Calculations on CoAs2O6 [#162] with r2SCAN+U yield a maximum atomic magnetic moment μ_max of 2.67 μB, a magnetisation μ0M of 0.00 T and an energy of the lowest non-ferromagnetic order relative to the ferromagnetic state of -7 meV per magnetic atom. When it is measured, the ordered moment is 2.66 μB (for Co, low-temperature neutron powder diffraction).
Calculations on MgGe28MoTe6Se24 [#1] with r²SCAN (remark: the magnetic order is undecided) yield a maximum atomic magnetic moment μ_max of 2.16 μB, a magnetisation μ0M of 0.03 T, a magnitude of the spin polarization at the Fermi level of 29 % and an energy of the lowest non-ferromagnetic order relative to the ferromagnetic state of 2 meV per magnetic atom.
With r²SCAN, we obtain for Th2CoSi3 [#191] (remark: the magnetic order is undecided) a maximum atomic magnetic moment μ_max of 0.29 μB, a magnetisation μ0M of 0.00 T, a magnitude of the spin polarization at the Fermi level of 0.00 % and an energy of the lowest non-ferromagnetic order relative to the ferromagnetic state of -1 meV per magnetic atom.
Calculations on Ti3Si2 [#194] with r²SCAN (remark: the magnetic order is undecided) yield a maximum atomic magnetic moment μ_max of 0.17 μB, a magnetisation μ0M of 0.00 T, a magnitude of the spin polarization at the Fermi level of 0.00 % and an energy of the lowest non-ferromagnetic order relative to the ferromagnetic state of -2 meV per magnetic atom.
With r²SCAN, we obtain for AlCrO3 [R3c] a maximum atomic magnetic moment μ_max of 2.45 μB, a magnetisation μ0M of 0.77 T and an energy of the lowest non-ferromagnetic order relative to the ferromagnetic state of 8 meV per magnetic atom.
Calculations on Mn3Nb8O16 [#53] with r²SCAN yield a maximum atomic magnetic moment μ_max of 4.10 μB, a magnetisation μ0M of 0.48 T, a magnitude of the spin polarization at the Fermi level of 63 % and an energy of the lowest non-ferromagnetic order relative to the ferromagnetic state of 7.1 meV per magnetic atom.
Calculations on CaCoRuSi2 [#129] with r²SCAN (remark: the magnetic order is undecided) yield a maximum atomic magnetic moment μ_max of 0.63 μB, a magnetisation μ0M of 0.00 T, a magnitude of the spin polarization at the Fermi level of 0.00 % and an energy of the lowest non-ferromagnetic order relative to the ferromagnetic state of -3 meV per magnetic atom.
Calculations on IrSn2 [#229] with r²SCAN (remark: the magnetic order is undecided) yield a maximum atomic magnetic moment μ_max of 0.29 μB, a magnetisation μ0M of 0.00 T, a magnitude of the spin polarization at the Fermi level of 0.00 % and an energy of the lowest non-ferromagnetic order relative to the ferromagnetic state of -1.3 meV per magnetic atom.